FeNi<sub>7</sub>B<sub>4</sub> [Cmm2]
functional: PBEsol
longitudinal speed of sound in a polycrystal: 7.195 km/s
transverse speed of sound in a polycrystal: 3.732 km/s
elastic Debye temperature: 609.1 K

PdNi<sub>2</sub>Zn [P4/mmm], using the PdNi<sub>2</sub>Al cell parameters
functional: PBEsol
longitudinal speed of sound in a polycrystal: 5.297 km/s
transverse speed of sound in a polycrystal: 2.578 km/s
elastic Debye temperature: 375.9 K

Au<sub>7</sub>Co [Fm-3m]
functional: SevenNet-l3i5 (machine-learned potential)
remark: not the ground state
longitudinal speed of sound in a polycrystal: 3.213 km/s
transverse speed of sound in a polycrystal: 1.064 km/s
elastic Debye temperature: 139.3 K

TaNiGa [F-43m]
functional: SevenNet-l3i5 (machine-learned potential)
longitudinal speed of sound in a polycrystal: 4.263 km/s
transverse speed of sound in a polycrystal: 1.358 km/s
elastic Debye temperature: 184.0 K

Pt<sub>3</sub>Cd<sub>7</sub> [Im-3m]
functional: SevenNet-0 (machine-learned potential)
longitudinal speed of sound in a polycrystal: 2.950 km/s
transverse speed of sound in a polycrystal: 1.194 km/s
elastic Debye temperature: 144.0 K

V<sub>2</sub>Pt<sub>6</sub>B [Fm-3m]
functional: MACE-MPA-0 (machine-learned potential)
longitudinal speed of sound in a polycrystal: 4.050 km/s
transverse speed of sound in a polycrystal: 1.563 km/s
elastic Debye temperature: 215.3 K

Ni<sub>5</sub>Cu<sub>3</sub> [Cmmm]
functional: r2SCAN
longitudinal speed of sound in a polycrystal: 5.685 km/s
transverse speed of sound in a polycrystal: 2.898 km/s
elastic Debye temperature: 437.2 K

Nb<sub>3</sub>VCr<sub>2</sub>Co<sub>2</sub> [Cmmm]
functional: PBEsol
longitudinal speed of sound in a polycrystal: 5.922 km/s
transverse speed of sound in a polycrystal: 2.539 km/s
elastic Debye temperature: 359.5 K

Fe<sub>2</sub>Ga<sub>3</sub> [P-3m1]
functional: r2SCAN
longitudinal speed of sound in a polycrystal: 5.182 km/s
transverse speed of sound in a polycrystal: 2.977 km/s
elastic Debye temperature: 401.3 K

GeTe2 [Pa-3], on the lattice of PbTe2
functional: PET-OMat-S (machine-learned potential)
longitudinal speed of sound in a polycrystal: 2.375 km/s
transverse speed of sound in a polycrystal: 1.491 km/s
elastic Debye temperature: 143.7 K

PbCrF<sub>6</sub> [I4/mmm], using the PbMoF<sub>6</sub> cell parameters
functional: PBEsol
longitudinal speed of sound in a polycrystal: 3.903 km/s
transverse speed of sound in a polycrystal: 2.009 km/s
elastic Debye temperature: 245.2 K

Ti<sub>2</sub>CoMg [F-43m]
functional: PET-OMat-S (machine-learned potential)
longitudinal speed of sound in a polycrystal: 5.299 km/s
transverse speed of sound in a polycrystal: 2.290 km/s
elastic Debye temperature: 310.1 K

VMo3B4 [Cmc21], Cmc21 order with 50% unlike pairs
functional: PBEsol
longitudinal speed of sound in a polycrystal: 8.358 km/s
transverse speed of sound in a polycrystal: 4.757 km/s
elastic Debye temperature: 733.4 K

IrGe [F-43m]
functional: vdW-DF2
longitudinal speed of sound in a polycrystal: 3.523 km/s
transverse speed of sound in a polycrystal: 1.313 km/s
elastic Debye temperature: 155.9 K
expt.: IrGe (Pnma): Debye temperature = 160 K (polycrystal, calorimetric, T^3 term of normal-state low-temperature heat capacity)

WIr<sub>2</sub>Co [Amm2]
functional: r2SCAN
longitudinal speed of sound in a polycrystal: 5.415 km/s
transverse speed of sound in a polycrystal: 3.029 km/s
elastic Debye temperature: 419.4 K

LaCu<sub>7</sub>O<sub>12</sub> [Im-3]
functional: MACE-MPA-0 (machine-learned potential)
longitudinal speed of sound in a polycrystal: 6.228 km/s
transverse speed of sound in a polycrystal: 3.066 km/s
elastic Debye temperature: 473.6 K

SrCa<sub>3</sub>Ir<sub>2</sub>Ag<sub>2</sub>N<sub>2</sub> [Pmna]
functional: PBEsol
longitudinal speed of sound in a polycrystal: 4.506 km/s
transverse speed of sound in a polycrystal: 2.507 km/s
elastic Debye temperature: 309.0 K

Fe<sub>4</sub>PtPd [F-43m]
functional: EAM (force field)
longitudinal speed of sound in a polycrystal: 5.341 km/s
transverse speed of sound in a polycrystal: 2.732 km/s
elastic Debye temperature: 392.5 K

CoPtAgCu [Pmm2]
functional: HSE06
longitudinal speed of sound in a polycrystal: 3.946 km/s
transverse speed of sound in a polycrystal: 1.733 km/s
elastic Debye temperature: 238.2 K

Na<sub>9</sub>NTe<sub>3</sub> [Pm-3m]
functional: PET-MAD-S 1.6 (machine-learned potential)
longitudinal speed of sound in a polycrystal: 3.811 km/s
transverse speed of sound in a polycrystal: 2.272 km/s
elastic Debye temperature: 254.7 K

FePd<sub>7</sub> [Fm-3m]
functional: MEAM (force field)
longitudinal speed of sound in a polycrystal: 4.686 km/s
transverse speed of sound in a polycrystal: 2.054 km/s
elastic Debye temperature: 283.1 K

ScHfIrCo [F-43m]
functional: MACE-MPA-0 (machine-learned potential)
longitudinal speed of sound in a polycrystal: 4.463 km/s
transverse speed of sound in a polycrystal: 2.219 km/s
elastic Debye temperature: 291.3 K

Pb<sub>3</sub>SnS<sub>4</sub> [Pm-3m]
functional: LDA
longitudinal speed of sound in a polycrystal: 3.935 km/s
transverse speed of sound in a polycrystal: 2.185 km/s
elastic Debye temperature: 247.9 K

TaTiCo<sub>6</sub> [Pmm2]
functional: PBEsol
longitudinal speed of sound in a polycrystal: 5.850 km/s
transverse speed of sound in a polycrystal: 3.004 km/s
elastic Debye temperature: 443.7 K

Sr<sub>3</sub>SnS [Pm-3m]
functional: optB86b-vdW
longitudinal speed of sound in a polycrystal: 4.136 km/s
transverse speed of sound in a polycrystal: 2.481 km/s
elastic Debye temperature: 249.1 K

GaAlBP<sub>3</sub> [Cm]
functional: PBEsol
longitudinal speed of sound in a polycrystal: 7.682 km/s
transverse speed of sound in a polycrystal: 4.509 km/s
elastic Debye temperature: 578.4 K

Cs<sub>2</sub>SiH<sub>6</sub> [Fm-3m]
functional: PET-OMAD-S (machine-learned potential)
longitudinal speed of sound in a polycrystal: 2.814 km/s
transverse speed of sound in a polycrystal: 1.535 km/s
elastic Debye temperature: 201.2 K

NbPt<sub>2</sub> [Fd-3m], using the NbNi<sub>2</sub> cell parameters
functional: PET-OMat-S (machine-learned potential)
longitudinal speed of sound in a polycrystal: 7.388 km/s
transverse speed of sound in a polycrystal: 3.720 km/s
elastic Debye temperature: 528.2 K

Sr<sub>3</sub>SnSe [Pm-3m]
functional: PET-OMat-S (machine-learned potential)
longitudinal speed of sound in a polycrystal: 3.425 km/s
transverse speed of sound in a polycrystal: 1.940 km/s
elastic Debye temperature: 188.6 K

KBaAs [F-43m], using the KBaSb cell parameters
functional: PET-MAD-S 1.6+D3(BJ) (machine-learned potential)
longitudinal speed of sound in a polycrystal: 2.853 km/s
transverse speed of sound in a polycrystal: 1.707 km/s
elastic Debye temperature: 157.5 K

LaLi<sub>5</sub> [F-43m]
functional: PBEsol
longitudinal speed of sound in a polycrystal: 3.842 km/s
transverse speed of sound in a polycrystal: 2.161 km/s
elastic Debye temperature: 253.5 K

Ti6Cd2C [Fm-3m]
functional: MACE-MPA-0 (machine-learned potential)
longitudinal speed of sound in a polycrystal: 5.377 km/s
transverse speed of sound in a polycrystal: 2.700 km/s
elastic Debye temperature: 355.9 K